optB86b-vdW run on ZrCoBC [P4/nmm], (100) facet, 10.1 Å thin film finished: near-Fermi-level density of states (DOS, window half-width ≈ 0.2 eV) = 0.504 states/eV per atom
HISS run on Pd₃Ge [Pnma], (010) facet, 3.9 Å thin film finished: near-Fermi-level density of states (DOS, window half-width ≈ 0.2 eV) = 0.327 states/eV per atom
GGA-PBEsol run on TiNi₄Cu₃ [I4/mmm], (100) facet, 7.3 Å thin film finished: near-Fermi-level density of states (DOS, window half-width ≈ 0.2 eV) = 0.588 states/eV per atom
r²SCAN run on NbCu₂, (110) film, ~10 Å thick ({100} of the parent cubic lattice), outermost Cu replaced by Co finished: near-Fermi-level density of states (DOS, window half-width ≈ 0.2 eV) = 0.864 states/eV per atom
r²SCAN-L run on RhPdAgIn [F-43m], (110) facet, 6.7 Å thin film finished: near-Fermi-level density of states (DOS, window half-width ≈ 0.2 eV) = 0.515 states/eV per atom
r²SCAN run on CaYZn₄ [Immm], (100) facet, 6.6 Å thin film finished: near-Fermi-level density of states (DOS, window half-width ≈ 0.2 eV) = 0.754 states/eV per atom
vdW-DF-cx run on IrNi3Se8 [P-3m1], sheet, 2 layers finished: near-Fermi-level density of states (DOS, window half-width ≈ 0.2 eV) = 0.411 states/eV per atom
GGA-PBEsol run on TiVS3 [P21/m], (100) surface, 11.4 Å film finished: near-Fermi-level density of states (DOS, window half-width ≈ 0.2 eV) = 0.601 states/eV per atom, spin polarization around the Fermi energy = 14.72 %, largest local spin magnetic moment μ_spin = 0.881 μB
GGA-PBEsol run on RhCo₂Pt [I-4m2], (100) facet, 5.5 Å thin film finished: near-Fermi-level density of states (DOS, window half-width ≈ 0.2 eV) = 1.706 states/eV per atom, largest local spin magnetic moment μ_spin = 1.947 μB
GAM run on Nb4GeSe8 [C2/m], sheet, 2 layers finished: near-Fermi-level density of states (DOS, window half-width ≈ 0.2 eV) = 0.553 states/eV per atom
r²SCAN+SOC run on IrRh3 [Pmmm], (110) surface, 4.4 Å film (remark: doubtful) finished: near-Fermi-level density of states (DOS, window half-width ≈ 0.2 eV) = 1.567 states/eV per atom
GGA-PBEsol run on Fe₂RhAu [I4/mmm] finished: near-Fermi-level density of states (DOS, window half-width ≈ 0.2 eV) = 0.683 states/eV per atom, mean Fermi velocity ⟨vF⟩ = 4.011 10⁵ m/s, spin polarization around the Fermi energy = -38.20 %, largest local spin magnetic moment μ_spin = 2.836 μB
r²SCAN+rVV10 run on V5Cr [Cmmm], (100) surface, 6.2 Å film finished: near-Fermi-level density of states (DOS, window half-width ≈ 0.2 eV) = 1.545 states/eV per atom
r²SCAN+D3(BJ)-ATM run on Pd₂P [Fm-3m], (111) facet, 16.3 Å thin film finished: near-Fermi-level density of states (DOS, window half-width ≈ 0.2 eV) = 0.573 states/eV per atom
r²SCAN run on Y₃Zn₂Al₃ [Cmcm], (010) facet, 10.5 Å thin film finished: near-Fermi-level density of states (DOS, window half-width ≈ 0.2 eV) = 0.504 states/eV per atom
LDA run on ZrCoSi [P4/nmm], (100) facet, 9.3 Å thin film finished: near-Fermi-level density of states (DOS, window half-width ≈ 0.2 eV) = 0.746 states/eV per atom
HSE run on Y₂NiZn, (110) film, t ≈ 10 Å, outermost Y atoms replaced with Sc finished: near-Fermi-level density of states (DOS, window half-width ≈ 0.2 eV) = 0.605 states/eV per atom
HSE run on Sc₂Pd₂Ag [P4/mbm], (100) facet, 14.7 Å thin film (remark: doubtful) finished: near-Fermi-level density of states (DOS, window half-width ≈ 0.2 eV) = 0.610 states/eV per atom
GGA-PBEsol run on NiAs-type palladium monotelluride, (10-10) facet, 3.6 Å thin film finished: near-Fermi-level density of states (DOS, window half-width ≈ 0.2 eV) = 0.620 states/eV per atom
GGA-PBEsol run on MgTmSn [I4/mmm] finished: near-Fermi-level density of states (DOS, window half-width ≈ 0.2 eV) = 3.758 states/eV per atom, spin polarization around the Fermi energy = -86.14 %, largest local spin magnetic moment μ_spin = 1.366 μB; vs measured: ordered moment 6.73 μB (for Tm, 2 K, neutron powder diffraction)
HSEsol run on MnAu₂Ag [I-4m2], (100) facet, 4.0 Å thin film (remark: doubtful) finished: near-Fermi-level density of states (DOS, window half-width ≈ 0.2 eV) = 0.349 states/eV per atom, spin polarization around the Fermi energy = 0.48 %
LDA run on TaNiP [Pnma], (010) surface, 7.1 Å film finished: near-Fermi-level density of states (DOS, window half-width ≈ 0.2 eV) = 0.639 states/eV per atom
GGA-PBEsol run on Ca2Ir2InSn3 [Cm], (010) surface, 4.3 Å film finished: near-Fermi-level density of states (DOS, window half-width ≈ 0.2 eV) = 0.607 states/eV per atom
vdW-DF-cx run on Ba₅Sr₄ [I4/mmm] finished: near-Fermi-level density of states (DOS, window half-width ≈ 0.2 eV) = 0.789 states/eV per atom
GGA-PBEsol run on Pt₃Cu₂ [P4/m], (110) facet, 8.6 Å thin film finished: near-Fermi-level density of states (DOS, window half-width ≈ 0.2 eV) = 1.021 states/eV per atom
HSE run on TiWCu [P4/nmm] finished: near-Fermi-level density of states (DOS, window half-width ≈ 0.2 eV) = 0.393 states/eV per atom
HSE run on HfZr₅N₅ [C2/m], (100) facet, 14.5 Å thin film finished: near-Fermi-level density of states (DOS, window half-width ≈ 0.2 eV) = 0.342 states/eV per atom
r²SCAN run on Y₂NO [R-3m] finished: near-Fermi-level density of states (DOS, window half-width ≈ 0.2 eV) = 0.243 states/eV per atom, mean Fermi velocity ⟨vF⟩ = 7.928 10⁵ m/s
GGA-PBEsol run on La₂Fe₂O₃S₂ [I4/mmm], (100) facet, 7.9 Å thin film finished: near-Fermi-level density of states (DOS, window half-width ≈ 0.2 eV) = 0.417 states/eV per atom, spin polarization around the Fermi energy = -73.14 %, largest local spin magnetic moment μ_spin = 2.972 μB
LDA run on NiAl₆ [R-3], (0001) facet, 11.2 Å thin film (remark: doubtful) finished: near-Fermi-level density of states (DOS, window half-width ≈ 0.2 eV) = 0.385 states/eV per atom
GGA-PBEsol run on Au₂AgZn [R-3m] finished: near-Fermi-level density of states (DOS, window half-width ≈ 0.2 eV) = 0.255 states/eV per atom, mean Fermi velocity ⟨vF⟩ = 11.72 10⁵ m/s, Voigt–Reuss–Hill shear modulus = 27.05 GPa, Young's modulus (Voigt–Reuss–Hill average) = 76.26 GPa, C11 = 173.1 GPa, C12 = 121.9 GPa
LDA run on LaScAgGa [F-43m] finished: near-Fermi-level density of states (DOS, window half-width ≈ 0.2 eV) = 1.103 states/eV per atom, mean Fermi velocity ⟨vF⟩ = 1.897 10⁵ m/s